* Ba2H2BrI (P4mm): DFT (PBEsol) V/N 26 Å³/atom
* Rb$_{2}$CuAgZn$_{2}$Se$_{4}$ (C2/m, monoclinic): PET-MAD-S 1.6 (machine-learned potential) V/N 27 Å³/atom
* TiNbMoSi (P4mm): PET-OMat-S (machine-learned potential) V/N 16 Å³/atom
* Zr$_{4}$AsP$_{3}$Te$_{2}$Se$_{2}$ (P1, triclinic): DFT (PBEsol) V/N 20 Å³/atom
* Ta$_{2}$Si (I4/mcm, tetragonal), (001) in-plane biaxial strain of +3%: vdW-DF3-opt2 V/N 17 Å³/atom
* GaAl2PSb2 (Imm2): TM V/N 26 Å³/atom
* MgCd3 (I4/mmm): SG4 V/N 21 Å³/atom; vs measured: MgCd3 (P63/mmc): volume = 21.22 Å³/atom (diffraction)
* Ga$_{4}$P$_{3}$As (P$\bar{4}$3m, cubic): DFT (PBEsol) V/N 21 Å³/atom
* K$_{3}$AuO (Pm$\bar{3}$m, cubic): DFT (PBEsol) V/N 28 Å³/atom; vs measured: volume = 28.78 Å³/atom (diffraction)
* Ta$_{2}$ZrC$_{3}$ (P4/nmm, tetragonal): DFT (PBEsol) V/N 11 Å³/atom
* K$_{2}$CdCl$_{2}$Br$_{2}$ (I4/mmm, tetragonal): DFT (r2SCAN) V/N 32 Å³/atom
* orthorhombic InS: MACE-MPA-0+D3(BJ) (machine-learned potential) V/N 23 Å³/atom; vs measured: volume = 23.29 Å³/atom (diffraction)